When CH2O2F2·HF (P-1) is calculated with HSE06, the calculated band-gap energy is 9.13 eV. When BN (hexagonal, P63/mmc) is measured, the band gap is 5.95 eV (single crystal, direct). When bct-BN is calculated with an optimally tuned hybrid, the calculated band-gap energy is 6.96 eV. When InS (Pnnm) is measured, the band gap is 1.9 eV (orthorhombic). When InS (Pnnm) is calculated with HSE06, the calculated band-gap energy is 2.35 eV. When Sn3S4 (C2/m) is calculated with HSE06, the calculated band-gap energy is 0.74 eV. As measured, GaO(OH) (α, Pnma) has an optical gap of 5.27 eV (direct allowed transition, sol-gel dip-coated film on quartz, UV-VIS absorption). We ran DD-r2SCANH with spin-orbit coupling on α-GaO(OH) (Pnma) and found that its calculated band-gap energy is 6.95 eV. We ran r²SCAN on ordered In0.75Ga0.25S (Pm) and found that its calculated band-gap energy is 2.04 eV. We ran r²SCAN on CuB3SeS3 (C2/m) and found that its calculated band-gap energy is 1.59 eV. We ran r2SCAN+rVV10 on In2HgSe2 (P-3m1) and found that its calculated band-gap energy is 0.79 eV. We ran r²SCAN on MoN2 (P-6m2) and found that its calculated band-gap energy is 1.04 eV. We ran r2SCAN+rVV10 on SnGa2MgAs4 (I-42m) and found that its calculated band-gap energy is 0.82 eV. We ran HSE06 on LaO4 (Pmn21) and found that its calculated band-gap energy is 2.77 eV. Experiment gives NaVO3 (C2/c) a band gap of 3.1 eV (powder, 295 K, diffuse reflectance). When NaVO3 (R3c) is calculated with DD-r2SCANH, the calculated band-gap energy is 3.91 eV. When CuCdAlTe3 (Cm) is calculated with HSE06, the calculated band-gap energy is 1.52 eV. When Te3Se (P3m1) is calculated with HSE06 (remark: without spin-orbit coupling), the calculated band-gap energy is 0.42 eV. Measurements on SiC (P63mc) find a band gap of 3.03 eV (6H, 300 K). We ran HSE06 on 6H-SiC and found that its calculated band-gap energy is 2.91 eV. We ran HSE06 on PtNa2 (Pn-3m) and found that its calculated band-gap energy is 1.44 eV. When Sn2Ru (Cmce) is calculated with HSE06, the calculated band-gap energy is 0.00 eV. When W2SiSe4S2 (P-3m1) is calculated with HSE06, the calculated band-gap energy is 0.56 eV. We ran HSE06 on HgAg2GeS4 (I-42m) and found that its calculated band-gap energy is 1.23 eV. When FeCa6N5 (C2) is calculated with HSE06, the calculated band-gap energy is 1.86 eV. When Cu2Ac2O5 (Pbam) is calculated with r2SCAN+U, the calculated band-gap energy is 1.45 eV. We ran HSE06 on YHS (P-6m2) and found that its calculated band-gap energy is 2.50 eV. In experiments on BeGeN2 (Pmc21), the band gap is 4.9 eV (powder, diffuse reflectance). When BeGeN2 (P-4m2) is calculated with evGW0, the calculated band-gap energy is 5.05 eV. Experiment gives TaKO3 (Pm-3m) a band gap of 3.42 eV. When perovskite TaKO3 is calculated with G0W0 with spin-orbit coupling, the calculated band-gap energy is 3.74 eV. When Ga4In4Tl2Te19 (P-4) is calculated with HSE06, the calculated band-gap energy is 1.54 eV. When GaAuK2 (R3m) is calculated with r2SCAN+rVV10, the calculated band-gap energy is 0.00 eV. We ran HSEsol on Mn2MgCaO4 (Pmn21) and found that its calculated band-gap energy is 2.57 eV. When Tl3TeO6 (R3) is calculated with HSE06, the calculated band-gap energy is 0.93 eV. When Cd4Ba9Sb8Te (Pbam) is calculated with r2SCAN+rVV10, the calculated band-gap energy is 0.27 eV. When AlBe4AsSe4 (I-4) is calculated with r²SCAN, the calculated band-gap energy is 2.46 eV. When SnIn2ZnN4 (Pmn21) is calculated with HSE06, the calculated band-gap energy is 1.02 eV. As measured, AlSb (sphalerite, F-43m) has a band gap of 1.58 eV (300 K, indirect). We ran HSE06 on AlSb (P-421m) and found that its calculated band-gap energy is 1.23 eV.